Computed values

When Ca2 O4 Pt1(201) surface [Cmmm, No. 65] is calculated with r2SCAN, the surface energy is 0.95 J/m^2.
When MgAs2O6 [P-31m] is calculated with evGW0, the theoretical Eg is 6.53 eV.
We ran r2SCAN on MnCo2Ni8 [C2/m] and found that its largest atom-resolved magnetic moment is 3.51 μB, its μ_0M_s is 1.28 T, its magnitude of the spin polarisation P at the Fermi energy is 64 % and its magnetic energy difference ΔE = E_other − EFM (lowest-energy other order) is 50 meV per magnetic atom.
When Hf3 In1 N1 [Cmcm, No. 63] is calculated with Eliashberg theory (on r2SCAN's linear response, with PBEsol's spin-orbit correction), the λ × mean-squared phonon energy from r2SCAN (SOC correction included, if any) is 213 meV² and the logarithmically averaged phonon energy ħω_log is 15.2 meV.
We ran HSE06 on beta-Bi2O3 and found that its theoretical Eg is 2.68 eV. Measurements on it find a band gap of 2.58 eV (β, indirect).
When Be4 Cd1 Te5 [I-4m2, No. 119] is calculated with HSEsol (remark: without LO-TO splitting), the highest Γ-point phonon frequency is 530 cm⁻¹.
We ran r2SCAN on V3Si2O8 [Cmce] and found that its G-modulus is 100 GPa and its tensile modulus is 255 GPa.
We ran r2SCAN+rVV10 on CuIn2AsS2 [Cm] and found that its formation energy is -0.51 eV atom⁻¹.
When Ca1 Fe2 Si2 [I4/mmm, No. 139] is calculated with r2SCAN, the C* is 5, the CIELAB L* is 76, the a* is -1, the b* value is 4.3, the minimum ħω_p over polarizations is 1.64 eV and the second-largest principal plasma energy ħω_p as a fraction of the largest is 0.96.
When the (110) surface of Sr2Ga2TaSbO10 [P-1] is calculated with r2SCAN, the surface energy is 1.11 J/m^2.
We ran HSE06 on Ga1 Li1 Se2 [Pna21, No. 33] and found that its theoretical direct band gap is 3.19 eV, its crystallographic density Dx is 4.15 g/cm3 and its decomposition energy ΔEd (compound minus competing phases) is -85 meV atom⁻¹. Experiment gives it a band gap of 3.13 eV (295 K, optical transmittance) and a density of 4.24 g/cm³ (single crystal, calculated from X-ray cell).
When Bi1 Fe1 O4 [I41md, No. 109] is calculated with PBEsol+DMFT at 600 K with no U on the anions, paramagnetic, from the conductivity under 0.5 eV (remark: as a metal, which may be false), the DMFT plasma frequency from the optical conductivity below 0.5 eV is 1.69 eV.
When Na4 O4 Pb1 [P-1, No. 2] is calculated with r2SCAN, the maximum directional lattice thermal conductivity at room temperature from the Boltzmann transport equation with r2SCAN is 2.78 W/m·K.
When wurtzite MgS [P63mc, No. 186] is calculated with r2SCAN, the crystallographic density Dx is 2.06 g/cm3, the decomposition energy ΔEd (compound minus competing phases) is 23 meV atom⁻¹ and the atomisation energy per atom is 3.99 eV atom⁻¹. In experiments on MgS (Fm-3m), the density is 2.68 g/cm³ (pycnometry) and the cohesive energy is 739 kJ/mol (heats of formation).
We ran r2SCAN on Al1 La2 Ni4 Si3 [P-4m2, No. 115] and found that its net spin moment is 0.00 Bohr magnetons per atom.
When Cu3 S1 Ta1 Te3 [R3m, No. 160] is calculated with the Bethe-Salpeter equation for an X-ray absorption spectrum (on r2SCAN's bands), the S K-edge XANES first-peak cross section (BSE) is 0.32 Mb.